DFT results

r2SCAN+SOC predicts that wurtzite MgTe (-1.5% biaxial strain in the (10-10) plane) has a calculated direct band gap of 2.817 eV. In the lab, unstrained MgTe (β, wurtzite, P63mc) shows a band gap of 3.49 eV (direct). PBE gives Ca2N3V [C2/c] (at 2 GPa) a calculated direct band gap of 1.871 eV. HSE06@PBE gives In2Si2O7 [C2/m] (+2.25% biaxial strain in the (100) plane, other dimensions held) a calculated direct band gap of 4.017 eV. HSE06@PBE predicts that perovskite BaS3Zr [Pnma] (-4.5% biaxial strain in the (010) plane, other dimensions held) has a calculated direct band gap of 1.800 eV. Experimentally, unstrained BaS3Zr (distorted perovskite, Pnma) has a band gap of 1.7 eV (powder, photoluminescence and diffuse reflectance). HSE06 predicts that Si has a calculated direct band gap of 3.340 eV. Experimentally, Si (Fd-3m) has a smallest direct gap of 3.4 eV (298 K, at Γ). r2SCAN+rVV10 predicts that CuAu-ordered GaP0.5As0.5 has a calculated direct band gap of 1.563 eV. Experimentally, GaP0.5As0.5 (alloy, F-43m) has a smallest direct gap of 2.04 eV (polycrystal, 1e+17 carriers per cm³, 300 K, electroreflectance). PBEsol predicts that ordered Al0.5Ga1.5O3 [Cm] has a calculated direct band gap of 2.812 eV. As measured, Al0.5Ga1.5O3 (alloy, monoclinic beta, C2/m) has a band gap of 5.15 eV (film, XPS energy loss onset). TASK gives WMoSSe3 [P3m1] a calculated direct band gap of 1.424 eV. r2SCAN+D3(BJ) gives a free-standing 2D crystal of GaTe a calculated direct band gap of 2.398 eV. r2SCAN0 gives Cs2Se2Te [Cmc21] a calculated direct band gap of 2.413 eV. HSE06 predicts that AsIn has a calculated direct band gap of 0.400 eV. In experiments on it, the band gap is 0.36 eV (cubic, 300 K). GW (G0W0 from PBE) predicts that AgCl2Li [R-3m] (+1% uniaxial strain along [0001]) has a calculated direct band gap of 4.876 eV. HSEsol predicts that a free-standing 2D crystal of ordered Sn0.5Ge0.5O (+2.4% uniaxial strain along a shortest lattice vector) has a calculated direct band gap of 4.016 eV. HSE06@PBE gives Al5As6In [Cm] (on the lattice of InGa5As6) a calculated direct band gap of 2.298 eV. HSE06@PBE gives AsB3Ga3N5 [Cm] (+2.4% uniaxial strain along [100], other dimensions held) a calculated direct band gap of 1.213 eV. HSE06@PBE gives a sheet of MoSSe (+6% biaxial strain in its plane) a calculated direct band gap of 1.389 eV.